First-principles data

We ran r²SCAN on Ta₂W₄Mo (R3̄m, #166) (+1.6% axial strain in the [0001] direction) and found that its lowest zone-center optical phonon frequency (negative if imaginary) is 131.3 cm^-1.
When MgCaZn₃O₅ (Imm2, #44) is calculated with DD-r2SCANH, the calculated electronic band gap is 4.27 eV.
When ordered SrSe₀.₈Te₀.₂ (I4/m, #87) is calculated with LDA (remark: doubtful), the electron effective mass m* is 0.40 m0.
We ran LAK on AuIrO₂ (P6₃/mmc, #194) and found that its formation energy per atom is -0.62 eV atom⁻¹.
We ran r2SCAN+SOC on CuInTe2 (I-42d) (-1% uniaxial strain along [100]) and found that its mean atomic volume is 30.3 Å3/atom. Measurements on unstrained CuInTe2 (I-42d) find a volume of 29.33 Å³/atom (diffraction).
We ran r²SCAN on Hg₂SnGeAsP₃ (P1, #1) and found that its mean atomic volume is 24.6 Å3/atom.
When chalcopyrite copper indium sulfide (I4̄2d, #122) (+1% (001) biaxial strain) is calculated with HSE06 (remark: without LO-TO splitting), the maximum zone-center phonon frequency (no LO-TO splitting) is 324 cm^-1. Measurements on unstrained CuInS2 (I-42d) find a highest zone-centre phonon of 328 cm⁻¹ (infrared spectroscopy).
We ran PBEsol on TaVNbRu (P4mm, #99) and found that its mean atomic volume is 15.4 Å3/atom.
When ZnAlGaSe₄ (I4̄, #82) is calculated with r²SCAN, the electron effective mass m* is 0.20 m0.
We ran r2SCAN+D3(BJ) on InTe (C2/m) (on the lattice of InSe) and found that its mean nearest-neighbour (NN) spacing is 2.727 Å and its mean bond length between the Te site and its 3 nearest neighbours is 2.768 Å.
We ran MS-B86bl on ZrNb₂N (P4/nmm, #129) and found that its formation energy per atom is -0.79 eV atom⁻¹.
When CaCdZn2S4 (Amm2) (-0.75% uniaxial strain along [100]) is calculated with PBEsol, the lowest zone-center optical phonon frequency (negative if imaginary) is 43.05 cm^-1, the direction-averaged optical dielectric constant is 5.679 and the n_avg (long-wavelength limit, mean over directions) is 2.383.
We ran HSE06 on Pb₆Se₂S₃ (C2, #5) and found that its calculated electronic band gap is 0.00 eV.
When calcium telluride (P6₃/mmc, #194) is calculated with PBEsol (remark: without LO-TO splitting), the maximum zone-center phonon frequency (no LO-TO splitting) is 251 cm^-1.
When Mg₃Hf₄Zr₂ (P1̄, #2) (external pressure of 3 GPa) is calculated with SG4, the density of electronic states g(E) within roughly 0.2 eV on either side of the Fermi level is 0.580 states/eV per atom.
When Cs₃RbAu₂P₂ (Pm, #6) is calculated with r²SCAN, the mh* (harmonic average over directions) is 1.016 m0.
When TaMoSi₂ (Pmm2, #25) is calculated with PET-MAD-S 1.6 (machine-learned potential) (remark: doubtful: it relaxed to a cell whose proportions differ from the given one's by over 8%), the mean atomic volume is 15.1 Å3/atom.
When BeCu₂I₄ (I4̄2m, #121) is calculated with PBEsol (remark: without LO-TO splitting), the maximum zone-center phonon frequency (no LO-TO splitting) is 433 cm^-1.
When MgGa4As4Se (R3m) is calculated with r²SCAN, the mh* (harmonic average over directions) is 0.155 m0.
We ran PET-MAD-S 1.6 (machine-learned potential) on Pt₆Ag₂B (Fm3̄m, #225) and found that its formation energy per atom is -0.15 eV atom⁻¹.
When langasite-type Ca₃Al₃Si₂TaO₁₄ is calculated with PBEsol, the incompressibility is 109 GPa.
We ran SevenNet-l3i5 (machine-learned potential) on Ir₃PtSn₈ (Pm3̄m, #221) and found that its longitudinal sound speed in the polycrystalline material is 3.437 km s⁻¹, its transverse wave speed cT in a polycrystalline solid is 1.249 km s⁻¹ and its Debye temperature derived from elastic moduli is 149.6 K.
We ran PBEsol on Zr4TiHfN6 (P3m1) and found that its intrinsic resistivity at 300 K is 16.4 μΩ·cm.
When Y3Ni2Au (P4/mmm) is calculated with PBEsol, the mean atomic volume is 19.8 Å3/atom.
We ran PBEsol on MgCd₃S₂Se₂ (R3m, #160) (remark: without LO-TO splitting) and found that its maximum zone-center phonon frequency (no LO-TO splitting) is 355 cm^-1.
We ran HSE06+D3 on ScBrI₂ (C2/m, #12) (external pressure of 6 GPa) and found that its mean atomic volume is 29.2 Å3/atom.
When In₄Al₄NAs₇ (R3m, #160) (external pressure of 2 GPa) is calculated with r²SCAN, the volume change is -2.649 %.
When CaYPdAg (F4̄3m, #216) is calculated with PBEsol, the incompressibility is 70 GPa.
We ran PET-OMat-S (machine-learned potential) on HfNb₂TaC₄ (P2/m, #10) (remark: without LO-TO splitting) and found that its maximum zone-center phonon frequency (no LO-TO splitting) is 682 cm^-1.
We ran HSE06 on MoRh2 (P63/mmc) and found that its lowest zone-center optical phonon frequency (negative if imaginary) is 101.0 cm^-1.
We ran r²SCAN on CsNa₂ScCl₆ (R3, #146) and found that its formation energy per atom is -2.28 eV atom⁻¹.
When Ag₂MgGeSe₂Te₂ (C2, #5) is calculated with TASK, the electron effective mass m* is 0.19 m0.